DFT results

When Ag2AsPO6 (C2/m) is calculated with PET-MAD-S 1.6 (machine-learned potential), the softest optical mode frequency at q = 0 (negative if unstable) is -29.65 1/cm.

When LaNi$_{2}$S$_{4}$ (No. 88) (spins ferromagnetic) is calculated with optB88-vdW (remark: doubtful: it includes the strain energy of another functional's geometry), the ΔE$_{f}$ is -1.07 eV/atom.

When Na2O (Fd-3m) is calculated with PET-OMAD-S+D3(BJ) (machine-learned potential), the atomic volume is 40.0 Å3/atom. Experimentally, Na2O (Fm-3m) has a volume of 14.25 Å³/atom (diffraction).

When AgMnInTe$_{3}$ (No. 8) (spins up-up-down) is calculated with PBEsol+U, the total magnetic moment per atom is 0.28 μB/atom.

When YAlO3 (Pnma) (-0.5% biaxial strain in the (001) plane) is calculated with HSE06 hybrid DFT, the theoretical energy band gap is 7.43 eV.

When Ti$_{2}$NiAl$_{2}$ (No. 160) is calculated with DFT (PBEsol), the density of states within about 0.2 eV of the Fermi energy is 0.834 states/eV per atom.

When NiAs-type AlAs (P63/mmc) (+2% biaxial strain in the (0001) plane, other dimensions held) is calculated with HSE06 hybrid DFT, the density of states within about 0.2 eV of the Fermi energy is 0.138 states/eV per atom, the total energy per atom referenced to zero strain is 9.191 meV atom⁻¹ and the average of the two in-plane principal stresses (tension taken as positive) is 4.009 GPa.

We ran r2SCAN meta-GGA on Li3Y3Pd2PtSi3 (Cc) (remark: doubtful: it includes the strain energy of another functional's geometry) and found that its energy relative to the ordered Imm2 structure is -0.016 meV atom⁻¹.

We ran HSE06 hybrid DFT on BaCaZr$_{2}$O$_{6}$ (No. 123) and found that its theoretical energy band gap is 4.79 eV.

When ZnAl$_{2}$SiN$_{4}$ (No. 6) is calculated with r2SCAN meta-GGA, the atomic volume is 10.4 Å3/atom.

When Cs$_{2}$HfF$_{4}$Br$_{2}$ (No. 12) (+1% biaxial strain in the (001) plane) is calculated with HSE06 hybrid DFT, the theoretical minimum direct band gap is 6.314 eV.

We ran MACE-MPA-0 (machine-learned potential) on HfZr3O8 (C222) and found that its softest optical mode frequency at q = 0 (negative if unstable) is 103.7 1/cm.

We ran TM on RuFe$_{2}$ZnC (No. 123) (at 15 GPa) and found that its density of states within about 0.2 eV of the Fermi energy is 0.645 states/eV per atom, its spin polarisation of the electronic states near the Fermi level is -37.54 % and its maximum spin magnetic moment on a single atom is 1.847 μ_B.

We ran DFT (PBEsol) on CoPSe (No. 198) (on the lattice of CoPS) and found that its K$_{0}$ is 250 GPa.

When Rh3Ni3Ru2Al8 (P4/mmm) (+1% biaxial strain in the (001) plane) is calculated with HSE06 hybrid DFT, the theoretical energy band gap is 0.00 eV.

We ran r2SCAN meta-GGA on Ag$_{2}$Sn$_{2}$SiGeSe$_{8}$ (No. 5) (-3% biaxial strain in the (010) plane) and found that its a is 8.613 Å, its length of lattice vector b is 10.99 Å, its cell parameter along the c axis is 8.565 Å, its ρ is 4.857 g/cc, its avg. NN distance r$_{NN}$ is 2.424 Å and its shortest Ge–X distance (X in the first shell) is 2.371 Å.